Computed values

| crystal | space group | system | method | remark | result | lab value |
|---|---|---|---|---|---|---|
| TaPb₂ScO₆ | Amm2 | - | HSE | - | calculated band-gap energy 3.89 eV | - |
| SnPbPCl | R3m | - | PET-OMat-S (machine-learned potential) | - | volume per atom 28.0 Å³/atom | - |
| AlGa₂N₃ | P3̄m1 | same cell size and shape as Sc₂AlN₃ | GGA-PBE | - | calculated smallest direct gap 1.526 eV | AlGa2N3 (alloy, P63mc): band gap = 4.09 eV (film, photoluminescence peak) |
| PtAgCuAl | Pmmm | - | GGA-PBE | - | E_form -0.36 eV per atom | - |
| Ni2InSb | P21 | at 8 GPa | MACE-MPA-0 (machine-learned potential) | - | volume per atom 15.6 Å³/atom | - |
| NbVO₄ | P4̄2₁m | -2.4% equibiaxial strain in (110) | GGA-PBEsol | - | lattice parameter a 4.646 Å; lattice parameter c 5.754 Å; density ρ 5.561 g/cm^3; ⟨d_NN⟩ 1.932 Å; smallest first-neighbour distance of niobium 1.940 Å; longest Nb–X distance (X = first-shell neighbor) 2.042 Å | - |
| TaNb3As2P2 | Cm | - | PET-OMAD-S (machine-learned potential) | - | volume per atom 16.4 Å³/atom | - |
| magnesium sulfide | F4̄3m | - | PBE+SOC | - | ν_H 0.339; polycrystalline longitudinal elastic wave velocity v_l 6.293 km/s; aggregate shear-wave velocity V_S 3.106 km/s; Debye temperature from elastic constants 361.9 K | - |
| TiGeC₂ | P6₃mc | under biaxial strain of +1.6% in the (0001) plane, other dimensions fixed | PET-OMat-S+D3(BJ) (machine-learned potential) | without LO-TO splitting | ω_max(Γ) 722 cm-1 | - |
| MgCd2SeTe2 | Cm | +3% uniaxial strain along [010] | MACE-MPA-0+D3(BJ) (machine-learned potential) | - | strain energy per atom 2.847 meV atom⁻¹; tension-positive uniaxial stress 0.929 GPa | - |
| ScGaAl2N4 | P-42m | -0.8% biaxial strain in the (001) plane | PET-MAD-S 1.6 (machine-learned potential) | - | strain energy per atom 1.078 meV atom⁻¹; mean in-plane stress σ_∥ (positive = tensile) -1.880 GPa | - |
| IrSrBaO₄ | I4mm | - | GGA-PBE | - | density of states within about 0.2 eV of the Fermi energy 0.530 states/eV per atom | - |